First-principles data

| crystal | symmetry | system | functional | remark | result | measured |
|---|---|---|---|---|---|---|
| hexagonal Ti₃SiC₂ | P6₃/mmc, No. 194 | - | r²SCAN, Reuss's bound at 300 K | - | bulk modulus 186 GPa | bulk modulus 190 GPa |
| alpha-LiZnPO₄ | - | - | HSE06 | - | calculated least direct gap 6.29 eV | - |
| γ-TiAl | P4/mmm, No. 123 | - | PBEsol | - | energy of formation -0.40 eV per atom | formation enthalpy -72.7 kJ/mol |
| tetragonal PtHg₂ intermetallic | P4/mmm, No. 123 | - | PBE | - | energy of formation -0.07 eV per atom | formation enthalpy -44.4 kJ/mol (quoted) |
| Cd2Re2O7 | Fd-3m | - | optB86b-vdW | - | energy of formation -1.49 eV per atom | - |
| tetragonal BiCuOSe | P4/nmm, No. 129 | - | AM05 | - | bulk modulus 84 GPa | bulk modulus 83 GPa (powder, synchrotron XRD in diamond anvil cell) |
| CsTmZnTe3 | Cmcm | - | HSE06, corrected for spin-orbit coupling | 4f levels left out | calculated band gap 1.91 eV | - |
| kosmochlor (NaCrSi₂O₆) | - | - | optB88-vdW | - | volume 10.6 Å³ per atom | volume 10.46 Å³/atom (diffraction) |
| cubic sodium molybdenum oxide Na₂MoO₄ | Fd3̄m, No. 227 | - | optB88-vdW | - | lattice constant a 9.110 Å | a = 9.108 Å (298 K) |
| defect chalcopyrite CdGa2S4 | I-4 | - | RPBE | - | energy of formation -0.67 eV per atom | - |
| kagome-staircase Ni₃V₂O₈ | - | - | r²SCAN0 | - | bulk modulus 151 GPa | bulk modulus 143 GPa (powder, high-pressure X-ray diffraction to 7.6 GPa) |
| tetragonal Sr₂CuO₂Cl₂ | I4/mmm, No. 139 | - | LDA | - | net moment 0.00 μB per atom | - |
| cubic K | Im3̄m, No. 229 | - | r²SCAN0 | - | lattice constant a 5.359 Å | a = 5.32 Å (bcc, 293 K) |
| rock-salt RbH | - | - | RPBE | - | lattice constant a 6.229 Å | a = 6.037 Å (rock salt, X-ray diffraction) |
| cubic LaIn₃ intermetallic | Pm3̄m, No. 221 | - | AM05 | - | longitudinal speed of sound 3.60 km/s; transverse speed of sound 2.04 km/s; Debye temperature 227 K | Debye temperature 170 K (AuCu3 type, calorimetric, fit to heat capacity over 7-300 K) |
| trigonal CsTa₃O₆(SeO₃)₂ | P3̄m1, No. 164 | at the r²SCAN equilibrium geometry | B3LYP | - | calculated band gap 4.51 eV | - |